{"formula": "ordered Sn0.375Ge0.625Te", "sg": "Cm, No. 8", "xc": "PET-MAD-S 1.6 (machine-learned potential)", "ΔEf [eV per atom]": -0.12}
{"formula": "Co2 Mg2 Sn1", "sg": "P4/mbm, No. 127", "xc": "r²SCAN", "remark": "doubtful", "ΔEf [eV per atom]": 0.09}
{"formula": "ordered CdS0.5Te0.5", "sg": "R3m, No. 160", "xc": "r²SCAN", "ΔEf [eV per atom]": -0.63}
{"formula": "C9H5N", "sg": "P-1, No. 2", "case": "(001) in-plane biaxial strain of +1.5%", "xc": "rVV10", "atomic volume [Å³ per atom]": 11.1, "measured": "unstrained C9H5N (P-1): volume = 11.57 Å³/atom (173 K, diffraction)"}
{"formula": "GaAlSb2", "sg": "P-4m2", "case": "P-4m2 order with 22% unlike pairs", "xc": "DFT-LDA", "remark": "doubtful: it includes the strain energy of another functional's geometry", "ΔEf [eV per atom]": -0.14}
{"formula": "Ca1 Ga4 Pt6 Sr1", "sg": "P6/mmm, No. 191", "xc": "HISS", "atomic volume [Å³ per atom]": 17.9}
{"formula": "Fe1 O6 Sr2 Ta1", "sg": "P4/mmm, No. 123", "xc": "rev-vdW-DF2+U", "DOS near EF (about ±0.2 eV) [states/eV per atom]": 0.033, "spin polarization ratio near the Fermi energy [%]": -5.17, "largest atomic spin magnetic moment [μB]": 4.295}
{"formula": "ZnBiAlSeTe3", "sg": "P1", "case": "on the lattice of ZnInAlSeTe3", "xc": "GGA-PBEsol", "calculated electronic band gap [eV]": 0.00}
{"formula": "Ca1 H4 Rb2", "sg": "I4/mmm, No. 139", "xc": "BEEF-vdW", "hole conductivity effective mass (directional harmonic mean) [m_0]": 2.231}
{"formula": "Cu1 Na1 Te3 Zr1", "sg": "Cmcm, No. 63", "xc": "SevenNet-0 (machine-learned potential)", "remark": "without LO-TO splitting", "top zone-centre optical mode [1/cm]": 157}
{"formula": "Ru1 Si2 V5", "sg": "P-4m2, No. 115", "xc": "PET-OMat-S (machine-learned potential)", "lowest zone-center optical phonon frequency (negative if imaginary) [1/cm]": 171.6}
{"formula": "Rh1 Ta5", "sg": "Cmmm, No. 65", "case": "uniaxial [100] strain of +3%", "xc": "BEEF-vdW", "atomic volume [Å³ per atom]": 17.7}